Calculated properties

Au₂SnBi in P6̄m2, no. 187, (112̄0) facet, 8.9 Å film
functional: HSE06 hybrid DFT
remark: doubtful: it includes the strain energy of another functional's geometry
surface energy σ: 0.55 J m-2

W₉Mo₂Si₁₆ in C2, no. 5, middle pair
functional: r2SCAN meta-GGA
remark: doubtful
pairwise interaction energy ΔE_int (positive = repulsive): -1.429 eV

Cu₄Hg₂SnGeS₈ in Amm2, no. 38
functional: TASK
hole effective mass (harmonic mean over directions): 0.332 m0

Pd3ZnO6 in Cmmm, neutral Zn interstitial, 40-atom cell
functional: r2SCAN meta-GGA
calculated E_LUMO − E_HOMO: 0.000 eV

Nb3Bi in Pm-3n, Ag substituting for Bi, 1 in 8
functional: r2SCAN meta-GGA
a-axis lattice constant: 5.340 angstrom
average distance from the impurity site to the 12 nearest atoms: 2.952 angstrom
change in cell volume per atom: -0.633 %

Ti₂VCN₂ in I4mm, no. 107, v_{V}⁰ center, 30-atom cell
functional: DFT-LDA
electronic DOS in a window of about ±0.4 eV centered on the Fermi energy: 0.348 states/eV per atom

MgY₂Cu₂ in P4/mbm, no. 127, V_{Mg}⁰ center, 30-atom cell, from the pure elements
functional: r²SCAN+D3(BJ)-ATM
formation energy E_f: 1.71 eV

Ga₃N₂As in P6₃mc, no. 186, V_{Ga}⁰ center (next to 3 N), 48-atom cell
functional: optB86b-vdW
remark: doubtful
net μ_spin per cell: 0.351 μB
largest local magnetic moment (spin contribution): 0.045 μB

ZrSc₁₇As₆P₉S₃ in P1, no. 1
functional: HSE06 hybrid DFT
electronic DOS in a window of about ±0.4 eV centered on the Fermi energy: 0.189 states/eV per atom

Ag2Cd4Tl2S7Cl in P1, middle pair
functional: r²SCAN+D4
calculated largest gap near E_F: 0.743 eV
calculated E_LUMO − E_HOMO: 0.743 eV

MoCoPt₁₄ in P4/mmm, no. 123, V_{Pt}⁰ center (site 4 of 5), 32-atom cell
functional: GGA-PBEsol
electronic DOS in a window of about ±0.4 eV centered on the Fermi energy: 1.179 states/eV per atom
spin polarization near E_F: -9.64 %
net μ_spin per cell: 6.053 μB
largest local magnetic moment (spin contribution): 2.046 μB

Cu₄C₄N₄SeS₃ in Cm, no. 8
functional: PET-OMAD-S (machine-learned potential)
cell volume per atom: 17.2 Å³ per atom

ScRhCuSi₂ in I4̄m2, no. 119, (100) facet, 3.8 Å film
functional: AM05
work function φ: 4.14 eV

Cd₆Zn₆S₉TeSe₂ in P31m, no. 157
functional: r2SCAN meta-GGA
calculated energy band gap: 1.48 eV

Mg₅Rh₂Pt in Pbam, no. 55, Co_{Pt} center, 1 in 4
functional: MACE-MPA-0 (machine-learned potential)
substitution energy: 2.46 eV

TlHClBr in Cm, (010) surface, 10.0 Å film
functional: GGA-PBEsol
surface energy σ: 0.07 J m-2

LaVN₂ in P3₁21, no. 152, (101̄0) facet, 6.4 Å film
functional: DFT-LDA
electronic DOS in a window of about ±0.2 eV centered on the Fermi energy: 0.621 states/eV per atom
spin polarization near E_F: 12.48 %
largest local magnetic moment (spin contribution): 1.024 μB

Hf₆N₅ in C2/m, no. 12, (110) facet, 4.6 Å film
functional: HSE06 hybrid DFT
remark: doubtful: it includes the strain energy of another functional's geometry
surface energy σ: 2.30 J m-2

Mo₇RuN₈ in P3m1, no. 156, F_{N} center (site 4 of 4), 1 in 16
functional: OFR2
remark: doubtful: it includes the strain energy of another functional's geometry
substitution energy: 0.79 eV

LaAuZn₂Ge in I4mm, no. 107, (100) facet, 6.3 Å film
functional: PET-OMat-S (machine-learned potential)
remark: doubtful: the cell's symmetry or starting geometry may have kept it from a lower structure
surface energy σ: 1.00 J m-2

FrCrSe2 in R3m, (11-20) surface, 3.9 Å film
functional: revTPSS
work function φ: 3.10 eV

CuSbF6 in Fm-3m, Nb substituting for Sb, 1 in 4
functional: GGA-PBEsol
electronic DOS in a window of about ±0.4 eV centered on the Fermi energy: 0.295 states/eV per atom
net μ_spin per cell: 0.000 μB
largest local magnetic moment (spin contribution): 0.000 μB

Ta2Fe7NiRh2 in P21, middle pair
functional: GGA-PBEsol
minimum Ni–Ni separation: 4.034 angstrom

RhIn₅ in Pmma, no. 51, Sn_{In} center (site 1 of 4), 1 in 20
functional: GGA-PBEsol
substitution energy: 0.04 eV

CaRu₂C₂ in I4/mmm, no. 139
functional: r2SCAN meta-GGA
cell volume per atom: 14.2 Å³ per atom

Ca₃STe₂ in P6₃/mmc, no. 194, (101̄0) facet, 3.7 Å film
functional: r2SCAN meta-GGA
VBM depth below vacuum: 3.89 eV

NiAu in P4/nmm, no. 129, (001) facet, 13.9 Å film
functional: GGA-PBEsol
work function φ: 5.10 eV

La2LuNbO7 in Ama2
functional: SevenNet-0 (machine-learned potential)
cell volume per atom: 14.4 Å³ per atom

La₂CoCuO₆ in R3̄, no. 148, Oᵢ⁰ center, 40-atom cell, from the pure elements
functional: r2SCAN meta-GGA
remark: doubtful: the cells may be in different spin or electronic states, so their differences needn't come from the stated change
formation energy E_f: 1.72 eV

Mn₄FeNi₅ in P4/mmm, no. 123, (101) facet, 10.7 Å film
functional: r²SCAN+rVV10
remark: doubtful
spin polarization near E_F: -21.28 %

HgAlBSnO₆ in R3, no. 146
functional: HSEsol
average electron effective mass: 0.35 m0

lutetium dodecaboride in Fm3̄m, no. 225, (001) facet, 7.4 Å film
functional: r²SCAN+rVV10
calculated energy band gap: 0.00 eV
expt.: bulk LuB12 (Fm-3m): band gap 0 eV (a metal, no gap)